Q: What does DFT (PBEsol) give for Ba3Mn2O5 in Immm, no. 71 (remark: not the ground state)?
A: The longitudinal acoustic velocity (polycrystalline average) is 5.212 km s⁻¹, the transverse sound velocity vt of the polycrystalline aggregate is 2.906 km s⁻¹ and the ΘD (elastic) is 383.7 K.

Q: What does PET-MAD-S 1.6+D3(BJ) (machine-learned potential) give for Ti4Pt4In2BiSb in I-4, no. 82?
A: The transverse sound velocity vt of the polycrystalline aggregate is 2.163 km s⁻¹ and the ΘD (elastic) is 267.0 K.

Task: estimate the r2SCAN+SOC result for MgTi2Ta in Cmmm, no. 65 (using the MgSc2Ta cell parameters).
Answer: density of electronic states g(E) within roughly 0.2 eV on either side of the Fermi level 0.850 states/eV per atom and mean carrier speed at the Fermi energy 2.329 10⁵ m/s

Q: What does PET-OMat-S (machine-learned potential) give for BeAg2SnS4 in I-4?
A: The wavenumber of the lowest-lying optical phonon at the Brillouin zone centre (negative if imaginary) is 37.74 cm^-1.

In the lab, unstrained Se (chain-structured selenium, P3121) shows a highest zone-centre phonon of 236 cm⁻¹ (powder, Raman spectroscopy).
Q: What does vdW-DF2 give for trigonal Se (-2.25% (10-10) biaxial strain, out-of-plane dimension fixed) (remark: without LO-TO splitting)?
A: The highest phonon wavenumber at q = 0 (without LO–TO splitting) is 196 cm^-1.

Q: What does MACE-MPA-0 (machine-learned potential) give for Sn8PbGe in P4/m, no. 83 (remark: doubtful: it relaxed to a cell whose proportions differ from the given one's by over 8%)?
A: The GH is 4.99 GPa, the E_Hill is 14.49 GPa, the highest Γ-point phonon frequency of the simulation cell is 100.7 cm^-1, the νH is 0.452, the longitudinal acoustic velocity (polycrystalline average) is 2.767 km s⁻¹ and the transverse sound velocity vt of the polycrystalline aggregate is 0.816 km s⁻¹.

Task: estimate the DFT (PBEsol) result for L12 CrPd3 (remark: not the ground state).
Answer: density of electronic states g(E) within roughly 0.2 eV on either side of the Fermi level 1.281 states/eV per atom, mean carrier speed at the Fermi energy 2.425 10⁵ m/s, spin polarization P close to the Fermi level 58.40 % and maximum local spin moment 2.731 Bohr magnetons

Task: estimate the hybrid DFT (HSE06) result for AgCr4NiSe8 in F-43m, no. 216 (remark: doubtful).
Answer: computed VBM–CBM gap 0.00 eV

Task: estimate the DFT (PBEsol) result for CdHgTe2 in P-4m2, no. 115 (remark: without LO-TO splitting).
Answer: highest phonon wavenumber at q = 0 (without LO–TO splitting) 146 cm^-1

Q: What does MS-PBEl give for Cs2ZnF5 in P4/mmm, no. 123 (ε_biax = +2% in the (001) plane)?
A: The ΔE vs. the undeformed cell is 0.656 meV/atom and the avg. in-plane stress (+ = tension) is 0.438 GPa.

Q: What does DFT (r2SCAN) give for A15 Mo3Ge?
A: The density of electronic states g(E) within roughly 0.4 eV on either side of the Fermi level is 0.475 states/eV per atom, the GH is 127.8 GPa, the E_Hill is 328.1 GPa, the elastic tensor component C11 is 462.7 GPa, the elastic tensor component C12 is 148.3 GPa and the elastic tensor component C44 is 111.2 GPa.

Task: estimate the DFT (r2SCAN) result for Pd3Ga2B in Pmm2, no. 25.
Answer: density of electronic states g(E) within roughly 0.2 eV on either side of the Fermi level 0.316 states/eV per atom, direction-averaged ωp 5.538 eV and orientation-averaged ρλ product 12.25 10⁻¹⁶ Ω m²

Q: What does DFT (r2SCAN) give for VTaNbIr in F-43m, no. 216?
A: The V/N is 15.6 A^3/atom.

In the lab, CuAlTe2 (chalcopyrite, I-42d) at ambient pressure shows a thermal conductivity of 0.0325 W/(cm K) and a thermal conductivity of 0.032 W/(cm K).
Task: estimate the PET-OMAD-S (machine-learned potential) result for chalcopyrite CuAlTe2 (under 1 GPa pressure).
Answer: direction-averaged lattice contribution to the thermal conductivity at 300 K 10.10 W m-1 K-1, lattice thermal conductivity perpendicular to the c axis at 300 K 10.28 W m-1 K-1, κph ∥ c at 300 K 9.736 W m-1 K-1 and average lattice thermal conductivity of the isotopically pure crystal at 300 K 10.30 W m-1 K-1

Q: What does r2SCAN+rVV10 give for Sb2Se2Te in R3m, no. 160 (remark: without LO-TO splitting)?
A: The highest phonon wavenumber at q = 0 (without LO–TO splitting) is 194 cm^-1.

Task: estimate the DFT (PBEsol) result for HfZrRuN3 in P3m1.
Answer: elastic tensor component C33 433.5 GPa, elastic tensor component C44 189.5 GPa, direction-averaged ωp 4.870 eV, ab-plane unscreened plasma frequency 4.576 eV, Drude plasma energy ħω_p along the c axis 5.410 eV and orientation-averaged ρλ product 12.36 10⁻¹⁶ Ω m²

Q: What does hybrid DFT (HSE06) give for Na2PbHgCl6 in R3, no. 146 (+1.5% [1-100] uniaxial strain, lateral dimensions fixed)?
A: The computed minimum direct band gap is 3.736 eV.

Q: What does hybrid DFT (HSE06) give for SnSiO4 in I-4 (+4.5% biaxial strain in the (001) plane)?
A: The computed VBM–CBM gap is 5.21 eV.

Q: What does DFT (PBEsol) give for Ta3Mo5 in C2, no. 5?
A: The resistivity ρ at 300 K is 5.7 μΩ-cm.

Q: What does WC give for Ni2AuGa in P4/mmm, no. 123 (ε_biax = -2.4% in the (001) plane)?
A: The density of electronic states g(E) within roughly 0.2 eV on either side of the Fermi level is 0.432 states/eV per atom, the mean carrier speed at the Fermi energy is 2.024 10⁵ m/s, the ΔE vs. the undeformed cell is 10.05 meV/atom and the avg. in-plane stress (+ = tension) is -5.382 GPa.

In experiments on SiC (F-43m), the refractive index is 2.65 (cubic, at 589 nm).
Q: What does HSE06+BSE give for 3C-SiC?
A: The n(589 nm) with excitonic effects is 2.741.

Task: estimate the DFT-LDA result for MgLuNO in P4/mmm.
Answer: formation energy -2.47 eV per atom

Q: What does DFT (r2SCAN) give for AgInSn in Ima2?
A: The formation energy is 0.05 eV per atom.

Task: estimate the SevenNet-0 (machine-learned potential) result for TaS2F in Imma, no. 74.
Answer: wavenumber of the lowest-lying optical phonon at the Brillouin zone centre (negative if imaginary) -197.4 cm^-1

In the lab, YZnAsO (P4/nmm) shows a band gap of 1.9 eV (optical).
Q: What does hybrid DFT (HSE06) give for YZnAsO in R-3m, no. 166?
A: The computed minimum direct band gap is 1.515 eV.

Task: estimate the DFT (r2SCAN) result for KLiRbIrH6 in F-43m, no. 216.
Answer: computed VBM–CBM gap 4.04 eV

Task: estimate the r2SCAN0 result for SnZnSe2 in R3m (at 2 GPa).
Answer: computed minimum direct band gap 1.694 eV

Task: estimate the SevenNet-l3i5 (machine-learned potential) result for SnB2TiSe6 in R-3, no. 148.
Answer: wavenumber of the lowest-lying optical phonon at the Brillouin zone centre (negative if imaginary) -36.78 cm^-1

Q: What does DFT (PBEsol) give for Pb6ZnS2Se5 in R3m (remark: without LO-TO splitting)?
A: The highest phonon wavenumber at q = 0 (without LO–TO splitting) is 245 cm^-1.

Q: What does hybrid DFT (HSE06) give for TiTa2C3 in Immm, no. 71?
A: The computed VBM–CBM gap is 0.00 eV.

Q: What does MS2 give for Hf2GaSi3 in R-3m, no. 166 (using the Hf2GaAl3 cell parameters)?
A: The density of electronic states g(E) within roughly 0.2 eV on either side of the Fermi level is 0.566 states/eV per atom.

Q: What does rVV10 give for Al2S2ClBr in Cm, no. 8 (remark: doubtful)?
A: The average electron effective mass is 0.51 m_0.